Calculated properties

MACE-MPA-0 (machine-learned potential) predicts that orthorhombic RuB2 (Pmmn, orthorhombic) (+1.6% biaxial strain in the (001) plane) has an energy relative to the unstrained cell of 7.128 meV/atom and a mean in-plane stress, positive in tension of 7.559 GPa.
GGA-PBE predicts that orthorhombic TiSnO3 (Amm2, orthorhombic) (at 5 GPa) has a volume of 12 Å³/atom.
DFT-LDA gives berndtite (SnS2) (P-3m1, trigonal) (+1.6% biaxial strain in the (0001) plane, other dimensions held) a calculated band gap of 0.9 eV. Measurements on unstrained SnS2 (P-3m1) find a band gap of 2.28 eV (single crystal, XPS and inverse photoemission).
DFT-LDA predicts that monoclinic MgHgPd2O4 (C2/m, monoclinic) has a mean distance from the Mg site to its 6 nearest neighbours of 2.034 Å.
GW (G₀W₀@PBEsol) gives orthorhombic PdLi2O2 (Immm, orthorhombic) (-2.25% uniaxial strain along [010], other dimensions held) a calculated smallest direct gap of 3.439 eV.
GGA-PBE predicts that monoclinic ordered NiGe0.125Si0.875 (Pm, monoclinic) has a volume of 12 Å³/atom.
revPBE predicts that cubic Zn2Au (Fm-3m, cubic) has a density of states within about 0.2 eV of the Fermi level of 0.357 states/eV per atom and a mean Fermi velocity of 11.44 10⁵ m/s.
GGA-PBE predicts that cubic CuNi (Pm-3m, cubic) (remark: doubtful: it includes the strain energy of another functional's geometry) has an energy relative to the P4/mmm structure of 37.49 meV/atom.
GGA-PBEsol gives orthorhombic GaIn2AsSb2 (Pmn21, orthorhombic) (-1.2% uniaxial strain along [100]) a longest distance from As to its first shell of neighbours of 2.664 Å and a mean transverse strain of 0.323 %.
SevenNet-l3i5 (machine-learned potential) gives tetragonal Tl12NFBr8 (P4/m, tetragonal) (remark: without LO-TO splitting) a highest zone-center phonon frequency of 379 cm-1.
DFT-LDA predicts that tetragonal CaFCl (P4/nmm, tetragonal) (-0.75% biaxial strain in the (001) plane) (remark: doubtful) has a hole mass (harmonic mean over directions) of 1.284 m_e.
GGA-PBEsol predicts that orthorhombic ordered Mg0.75Zn0.25O (Cmmm, orthorhombic) (-1.2% biaxial strain in the (001) plane) (remark: without LO-TO splitting) has a highest zone-center phonon frequency of 570 cm-1.
PET-OMAD-S (machine-learned potential) predicts that orthorhombic SnLaLiP2 (Pmmm, orthorhombic) has a lowest optical phonon at the zone centre (negative if imaginary) of 25.53 cm⁻¹.
GGA-PBE gives cubic S (Pm-3m, cubic) a density of states within about 0.2 eV of the Fermi level of 0.443 states/eV per atom and a mean Fermi velocity of 15.02 10⁵ m/s.
GGA-PBEsol gives monoclinic Pd3CoGe2Si2 (Pm, monoclinic) a formation energy of -0.5 eV/atom.
SCAN predicts that monoclinic Hf4CN3 (C2/m, monoclinic) (C2/m order with 38% unlike pairs) (remark: doubtful: it includes the strain energy of another functional's geometry) has a formation energy of -1.8 eV/atom.